DFT results

Experimentally, unstrained CuGaO2 (rhombohedral delafossite, R-3m) has a highest zone-centre phonon of 729 cm⁻¹ (Raman spectroscopy). GGA-PBE predicts that 2H-CuGaO2 [P63/mmc] (+2% biaxial strain in the (0001) plane, other dimensions held) (remark: without LO-TO splitting) has a top zone-centre optical mode of 690 1/cm. GGA-PBE predicts that AgBeP [P4/nmm, no. 129] (remark: doubtful: the cell is unstable against strain in DFT) has a stiffness matrix element C11 of 136.8 GPa, a stiffness matrix element C12 of 51.48 GPa, a stiffness matrix element C13 of 51.41 GPa, a stiffness matrix element C33 of 146.9 GPa and a stiffness matrix element C44 of 14.85 GPa. In the lab, FePt (P4/mmm) shows a volume of 13.70 Å³/atom (diffraction). GGA-PBEsol predicts that iron platinum [R-3m, no. 166] (ferromagnetic (0001) planes stacked antiferromagnetically) has a cell volume per atom of 13 Å³ per atom. GGA-PBEsol predicts that CuAl5 [Amm2, no. 38] has a unit-cell parameter a of 4.495 Å, a cell parameter along the b axis of 2.835 Å, a c of 14.46 Å, a density of 3.577 g/cm^3 and an average nearest-neighbor distance of 2.720 Å. r²SCAN gives AgCuCoSn [F-43m, no. 216] (pressurized to 10 GPa) a near-Fermi-level density of states (DOS, window half-width ≈ 0.2 eV) of 0.292 states/eV per atom, a Fermi velocity averaged over the Fermi surface of 7.534 10⁵ m/s and a spin polarisation of the electronic states near the Fermi level of -14.66 %. PBE+D3(BJ) gives Sn2PtS4Se2 [P3m1, no. 156] (pressurized to 3 GPa) a cell volume per atom of 20 Å³ per atom. HSE06@PBE predicts that ordered MgS0.5Te0.5 [P3m1, no. 156] has a calculated band gap Eg of 2.2 eV. GGA-PBE predicts that ordered PbTi0.5Hf0.5O3 [P4/mmm, no. 123] (pressurized to 8 GPa) has a calculated band gap Eg of 1.5 eV. PBE+U predicts that YCr3ZnO8 [P3m1, no. 156] has a magnetization M of 0.5 μB per atom. PW91 predicts that Zr4CN3 [R-3m, no. 166] ((0001) plane strained biaxially by -2.4%) has a near-Fermi-level density of states (DOS, window half-width ≈ 0.2 eV) of 0.272 states/eV per atom. HSE06@PBE gives GaBAs2 [R3m, no. 160] (pressurized to 6 GPa) a calculated band gap Eg of 0.8 eV. DFT-LDA predicts that ordered Sn0.5Ge0.5Se [Cm, no. 8] has a ΔHf of -0.3 eV per atom. DFT-LDA gives Cs2CuScCl6 [P-3m1] a CBM effective mass of 1.48 m₀. SCAN gives PbAl2ZrO6 [R32] a reciprocal of the direction-averaged inverse hole effective mass of 1.252 m₀. r²SCAN+D3(BJ) predicts that Al2NP [R3m, no. 160] (-2.25% strain along [0001], no Poisson relaxation) (remark: doubtful: the gap is so narrow that the bands may be crossed or inverted) has a calculated Eg^dir of 0.074 eV. MACE-MPA-0 (machine-learned potential) gives scheelite-type cerium arsenate a lowest zone-center optical phonon frequency (negative if imaginary) of 98.25 1/cm. SevenNet-0 (machine-learned potential) predicts that Ru5Cu3 [Im-3m, no. 229] has a cell volume per atom of 13 Å³ per atom. rVV10 gives tin(II) iodide [R-3m, no. 166] (lattice fixed to that of PbI2) a lowest zone-center optical phonon frequency (negative if imaginary) of 17.86 1/cm. HSE predicts that CuNdO2 [I41/amd, no. 141] has a largest on-site spin moment of 2.876 μB. optB88-vdW gives Hg-1223 (HgBa2Ca2Cu3O8) ([100] axis strained uniaxially by +1.6%) (remark: doubtful) a near-Fermi-level density of states (DOS, window half-width ≈ 0.4 eV) of 0.145 states/eV per atom. GGA-PBEsol gives Au3Ag3Sb2 [P-6m2, no. 187] a ΔHf of 0.0 eV per atom. PET-MAD-S 1.6 (machine-learned potential) gives Zn3S2Se [Cm] (-1.6% uniaxial strain along [100]) a cell volume per atom of 21 Å³ per atom. PBE+D3 gives Bi2Te [P-3m1, no. 164] a cell volume per atom of 34 Å³ per atom. Experiment gives Fe (Im-3m) a C12 of 141 GPa (α, bcc, single crystal, 298 K), a C44 of 117 GPa (bcc), an ordered moment of 2.175 μB (α, for Fe, 300 K, spin moment), a Poisson's ratio of 0.28 (α, bcc), a longitudinal speed of sound of 5.85 km/s (plate (bulk) velocity) and a transverse speed of sound of 3.26 km/s (polycrystal). GGA-PBE predicts that bcc iron has a stiffness matrix element C12 of 146.2 GPa, a stiffness matrix element C44 of 98.40 GPa, a largest on-site spin moment of 2.255 μB, a Poisson's ratio (Voigt–Reuss–Hill average) of 0.309, a longitudinal acoustic velocity (polycrystalline average) of 6.045 km s⁻¹ and an aggregate shear-wave velocity VS of 3.177 km s⁻¹. DFT-LDA predicts that 24R-silicon carbide ((0001) plane strained biaxially by +1.2%) has a strain along the (0001) plane normal of -0.248 %. HSE predicts that a two-dimensional structure of WTeSe has a valence band maximum below the vacuum level of 5.1 eV. PET-OMat-S (machine-learned potential) predicts that B5NP4 [Cm, no. 8] ([010] axis strained uniaxially by -3%) has a strain-induced change in total energy of 11.32 meV/atom and an applied uniaxial stress (σ > 0 for tension) of -11.82 GPa. PBE+D3(BJ) predicts that Sb2Se2Te [R3m, no. 160] ((0001) plane strained biaxially by +1%) has a strain along the (0001) plane normal of -1.092 %. GGA-PBEsol gives β-quartz silica (-2.4% biaxial strain parallel to (0001), zero out-of-plane strain) a strain-induced change in total energy of 14.56 meV/atom and an average in-plane normal stress (+ tensile, − compressive) of -7.008 GPa. GGA-PBEsol gives Ga2ScAlO6 [R3, no. 146] (ordering with R3 symmetry, 88% of pairs unlike) a density of 5.166 g/cm^3, an average nearest-neighbor distance of 1.923 Å, a unit-cell parameter a of 5.021 Å and a c of 27.16 Å. In the lab, unstrained WO3 (P21/c) shows a volume of 13.22 Å³/atom (diffraction). PET-OMat-S (machine-learned potential) predicts that monoclinic WO3 [P21/c] (+1% biaxial strain in the (001) plane) (remark: doubtful) has a cell volume per atom of 15 Å³ per atom. GGA-PBE gives Rb2BrI [P4/mmm] (on the lattice of Cs2BrI) an average nearest-neighbor distance of 3.901 Å and an average distance from the Rb site to its 14 nearest neighbors of 4.187 Å.